Simulation summary

Calculations on Ca2YbO3 [P-3m1, trigonal] with r²SCAN yield a shear elastic modulus of 86 GPa and an E of 208 GPa. With AMSET without the carriers' screening of phonons (r²SCAN's bands fitted to HSE06's, with spin-orbit coupling), we obtain for ordered Mg0.8Cd0.2Se [Cmc21, orthorhombic] (temperature: 900, bands: hse06, carriers: electrons, doping: 19) an AMSET thermopower at n = 10¹⁹ cm⁻³ and T = 900 K of -244 μV K⁻¹, an AMSET power factor at 900 K and optimal electron doping of 3.6 μW/(cm K²), a maximum n-type power factor along the best axis at 900 K (AMSET) of 3.8 μW/(cm K²), an n-type power factor anisotropy at 900 K (AMSET, best-axis peak over worst-axis value at the same doping) of 1.1 and a zT_max (n-type, 900 K, assumed κ_lat) of 0.26. Calculations on Nb4NiGa [P4/mcc, tetragonal] with r²SCAN yield a r2SCAN Fermi-surface spread of the superconducting gap Δk, including any spin-orbit correction of 28 %, a London magnetic penetration depth of the defect-free crystal (r2SCAN plus any SOC correction) of 104 nm, a ξ_clean (r²SCAN, incl. spin-orbit coupling correction, if any) of 45 nm, a product λ⟨ω²⟩ of EPC constant and mean square phonon frequency in r2SCAN, with any SOC correction of 237 meV² and an ωln of 17.4 meV. With r²SCAN+rVV10, we obtain for KSbSe2 [P-1, triclinic] a V/N of 30.2 Å³/atom. When it is measured, the volume is 30.48 Å³/atom (diffraction). With r²SCAN, we obtain for benitoite-type BaSi4O9 a hydrostatic piezoelectric strain constant of 0.0 pC/N, a max. piezoelectric shear coefficient d_shear of 0.0 pC/N and a maximum thickness-shear electromechanical coupling coefficient k² of 0.0 %. With r²SCAN, we obtain for Nb5AlSn2(111) surface [I4/mcm, tetragonal] a γ_surf of 2.04 J/m2. Calculations on Cu2MgIn2S5 [C2221, orthorhombic] with TASK yield a calculated Eg^dir − Eg (TASK) of 0.00 eV. With r²SCAN, we obtain for Ti3Ni4P4 [Immm, orthorhombic] (spin-orbit: if heavy) a r2SCAN electron-phonon resistivity at 300 K in the lowest-resistivity direction, including any SOC correction of 41.02 μΩ-cm, a resistivity anisotropy ρ_max/ρ_min (r2SCAN, with any spin-orbit correction) of 1.47, a ρph(77 K) from Ziman's formula (r2SCAN, with any SOC correction) of 4.96 μΩ-cm, a (1/ρ)(dρ/dT) of the phonon-limited resistivity at 300 K in r2SCAN with any SOC correction of 0.393 % per K, a r2SCAN Drude scattering time τ of electrons at 300 K, including any SOC correction of 13.2 fs and a ħω_p (r2SCAN, incl. any SOC correction) of 2.77 eV. With AMSET without the carriers' screening of phonons (r²SCAN's bands fitted to HSE06's, with spin-orbit coupling), we obtain for ordered ZnSe0.25S0.75 [I-42m, tetragonal] (temperature: 900, bands: hse06, carriers: electrons, doping: 19) an AMSET thermopower at n = 10¹⁹ cm⁻³ and T = 900 K of -230 μV K⁻¹, an AMSET power factor at 900 K and optimal electron doping of 4.5 μW/(cm K²), a maximum n-type power factor along the best axis at 900 K (AMSET) of 4.5 μW/(cm K²), an n-type power factor anisotropy at 900 K (AMSET, best-axis peak over worst-axis value at the same doping) of 1.0 and a zT_max (n-type, 900 K, assumed κ_lat) of 0.32. Calculations on SrErAl3SiO3N4(21-30) surface [P63mc, hexagonal] with r²SCAN yield a γ_surf of 2.02 J/m2. Calculations on SmInS3 [Pmc21, orthorhombic] with r²SCAN (remark: 4f moments left out) yield a total magnetic moment per atom of 0.00 Bohr magnetons per atom. Calculations on Bi24Nb2O41(111) surface [P222, orthorhombic] with r²SCAN (remark: perhaps lowered by a distortion) yield a γ_surf of 0.51 J/m2.